Calculated properties

Formula  Space group  System  Functional  Remark  Enthalpy of formation [eV/atom]  experiment
Nb2NiPtGe2  Pmc21  1 + 1 superlattice  PBEsol  -  -0.6  -
MnS$_{2}$  P6$_{3}$/mmc  -  rev-vdW-DF2  -  -0.6  MnS2 (Pa-3): formation enthalpy -225.71 kJ/mol (298 K)
Se$_{2}$Sn  I$\bar{4}$2d  -  PBEsol  -  -0.3  Se2Sn (P-3m1): formation enthalpy -124.7 kJ/mol (298 K)
CrFeInY$_{2}$  Pmma  superlattice, 2/2 stacking  r²SCAN  -  0.1  -
AgCuSSeSr$_{2}$Te$_{4}$Y$_{2}$  Cm  superlattice, 2/2 stacking  MACE-MPA-0 (machine-learned potential)  -  -1.3  -
IrRh$_{3}$  I4/mmm  -  HSE06  doubtful: it includes the strain energy of another functional's geometry  0.0  -
GaNbZr  P4/nmm  -  PBEsol  -  -0.5  -
NiRhY$_{2}$  Pmmn  superlattice, 2/2 stacking  HSE06  -  -0.7  -
Se$_{4}$VZn$_{2}$  I$\bar{4}$  -  SCAN  doubtful: it includes the strain energy of another functional's geometry  -0.6  -
AsSbSe$_{2}$U$_{2}$  P$\bar{4}$m2  superlattice, 1/1 stacking  HSE06  doubtful: it includes the strain energy of another functional's geometry  -1.4  -
Al$_{4}$CdMgY$_{6}$  P4/mmm  superlattice, 1/1 stacking  PBEsol  -  -0.4  -
Si$_{2}$TiZr  Pmn2$_{1}$  -  r²SCAN  -  -0.9  -
LaO$_{4}$Ta  Cmc2$_{1}$  -  SCAN+rVV10  doubtful: it includes the strain energy of another functional's geometry  -3.6  -
BiSeI  P63mc  -  rVV10  doubtful: it includes the strain energy of another functional's geometry  -0.6  BiSeI (Pnma): formation enthalpy -103 kJ/mol (at 298 K, by electromotive force measurements)
Al$_{2}$BrClSSe  Pm  superlattice, 2/2 stacking  rev-vdW-DF2  -  -1.3  -
NiAs-type PdTe  -  -  PBEsol  -  -0.4  formation enthalpy -39 kJ/mol (298 K)